[optB86b-vdW] Ni2Mo3O8 (#186): lattice constant a = 5.738 Å, lattice constant c = 9.880 Å; vs measured: a = 5.747, c = 9.863 Å (15 K, neutron powder diffraction)
[r²SCAN-L] palladium thiophosphate (#164): lattice constant a = 7.035 Å, lattice constant c = 7.374 Å; vs measured: a = 6.836, c = 7.239 Å (trigonal, single crystal)
[B3LYP] spinel tin nitride (#227): lattice constant a = 9.105 Å; vs measured: a = 9.014 Å (powder X-ray diffraction)
[B3LYP] NaCl-type calcium telluride: lattice constant a = 6.464 Å; vs measured: a = 6.34 Å (rock-salt, 298 K)
[vdW-DF-cx] rubidium cobalt fluoride (#221): lattice constant a = 4.109 Å; vs measured: a = 4.127 Å
[HSEsol] FeSi-type osmium monosilicide: lattice constant a = 4.714 Å; vs measured: a = 4.729 Å
[optB86b-vdW] SrB6 (Pm-3m): lattice constant a = 4.187 Å; vs measured: a = 4.2 Å (CaB6 type (D21))
[DFT (LDA)] C15 ScIr2 (#227): lattice constant a = 7.275 Å; vs measured: a = 7.348 Å (C15)
[revPBE+D3] strontianite (strontium carbonate): lattice constant a = 6.043 Å, lattice constant b = 5.158 Å, lattice constant c = 8.463 Å; vs measured: a = 6.027, b = 5.107, c = 8.414 Å (diffraction, on the paper's own axes)
[DFT (PBE)] V2AlC MAX phase (P63/mmc): lattice constant a = 2.906 Å, lattice constant c = 13.132 Å; vs measured: a = 2.913, c = 13.14 Å (H phase (Cr2AlC type))
[DFT (r2SCAN)] Nb5Ga3 (#140): lattice constant a = 10.311 Å, lattice constant c = 5.054 Å; vs measured: a = 10.301, c = 5.06 Å (diffraction structure refinement)
[revPBE] β-gallium(II) sulfide (#194) (remark: it relaxed far from the starting structure): lattice constant a = 3.663 Å, lattice constant c = 20.670 Å; vs measured: a = 3.59, c = 15.44 Å (α, hexagonal)
[r²SCAN+rVV10] KSi2P3 (#15): lattice constant a = 10.137 Å, lattice constant b = 10.136 Å, lattice constant c = 20.989 Å, cell angle β = 96.91 degrees
[vdW-DF3-opt2] SrBi2O6 (#162): lattice constant a = 5.617 Å, lattice constant c = 5.315 Å; vs measured: a = 5.541, c = 5.34 Å (diffraction)
[B3LYP] wurtzite magnesium telluride: lattice constant a = 4.624 Å, lattice constant c = 7.521 Å; vs measured: a = 4.54, c = 7.395 Å
[LAK] PtTe (#166): lattice constant a = 4.048 Å, lattice constant c = 21.710 Å; vs measured: a = 3.953, c = 19.794 Å (single crystal, 200 K, single-crystal X-ray diffraction)
[RPBE] Cs2CuNbSe4 (#70): lattice constant a = 5.908 Å, lattice constant b = 15.569 Å, lattice constant c = 27.375 Å; vs measured: a = 5.804, b = 14.486, c = 25.418 Å (293 K, X-ray diffraction, on the paper's own axes)
[r²SCAN+rVV10] HoIr (#221): lattice constant a = 3.371 Å; vs measured: a = 3.383 Å (diffraction)
[revPBE+D3] CaZn2N2 (#164): lattice constant a = 3.426 Å, lattice constant c = 5.938 Å; vs measured: a = 3.464, c = 6.01 Å (powder X-ray diffraction)
[DFT (r2SCAN)] body-centered cubic tantalum: lattice constant a = 3.303 Å; vs measured: a = 3.306 Å (cubic, powder)
[revPBE+D3] hexagonal lanthanum bromide: lattice constant a = 7.892 Å, lattice constant c = 4.506 Å; vs measured: a = 7.971, c = 4.522 Å
[DFT (r2SCAN)] CsCdAuS2 (Cmme): lattice constant a = 6.668 Å, lattice constant b = 14.107 Å, lattice constant c = 6.125 Å; vs measured: a = 6.583, b = 14.055, c = 6.037 Å (diffraction, on the paper's own axes)
[DFT (PBEsol)] hexagonal vanadium disilicide: lattice constant a = 4.524 Å, lattice constant c = 6.326 Å; vs measured: a = 4.562 Å (hexagonal)
[AM05] defect chalcopyrite HgIn2Te4 (I-4): lattice constant a = 6.301 Å, lattice constant c = 12.505 Å; vs measured: a = 6.186, c = 12.37 Å (defect chalcopyrite, 298 K, structure assignment marked uncertain)